{"compound": "zincblende CdTe", "system": "at 4.5 GPa", "method": "PBEsol", "remark": "without LO-TO splitting", "top zone-centre optical mode [cm⁻¹]": 166, "measured": "CdTe (F-43m) at ambient pressure: highest zone-centre phonon = 141 cm⁻¹ (Raman scattering)"}
{"compound": "rocksalt TaC", "method": "LDA", "remark": "without LO-TO splitting", "top zone-centre optical mode [cm⁻¹]": 568}
{"compound": "Mg1 Sn1 Zn1", "space_group": "F-43m", "method": "PBEsol", "remark": "without LO-TO splitting", "top zone-centre optical mode [cm⁻¹]": 200}
{"compound": "hcp Ru", "system": "at 4.5 GPa", "method": "EAM (force field)", "remark": "without LO-TO splitting", "top zone-centre optical mode [cm⁻¹]": 312}
{"compound": "epsilon-TiH₂", "space_group": "I4/mmm", "method": "PBEsol", "remark": "without LO-TO splitting", "top zone-centre optical mode [cm⁻¹]": 1375}
{"compound": "Pt2 Si1", "space_group": "I4/mmm", "system": "biaxially strained by +1.5% in the (001) plane", "method": "r2SCAN", "remark": "without LO-TO splitting", "top zone-centre optical mode [cm⁻¹]": 320}
{"compound": "2H-AlAuO₂", "space_group": "P6₃/mmc", "method": "PBEsol", "remark": "without LO-TO splitting", "top zone-centre optical mode [cm⁻¹]": 774}
{"compound": "Be1 Se3 Zn2", "space_group": "I-4m2", "method": "PBEsol", "remark": "without LO-TO splitting", "top zone-centre optical mode [cm⁻¹]": 509, "measured": "Be1 Se3 Zn2 (alloy, F-43m): highest zone-centre phonon = 466 cm⁻¹ (Raman backscattering)"}